Calculated properties

Task: estimate the PET-OMat-S (machine-learned potential) result for orthorhombic Ga₂CoTa in Cmcm, no. 63.
Answer: formation energy -0.21 eV per atom

Task: estimate the HSE result for InS in Pnnm.
Answer: volume 25.5 Å³ per atom
As measured, InS (Pnnm) has a volume of 23.29 Å³/atom (diffraction).

Q: What does r²SCAN give for trigonal WNb₂Si₃C₆ in P3m1, no. 156 (+1% uniaxial strain parallel to [1-100])?
A: The mean transverse strain is -0.239 %.

Task: estimate the HSE result for rhombohedral Ag₃K₃SbAs in R3m, no. 160 (at 4.5 gigapascals).
Answer: calculated smallest direct gap 1.550 eV and median energy of the optical transitions 3.670 eV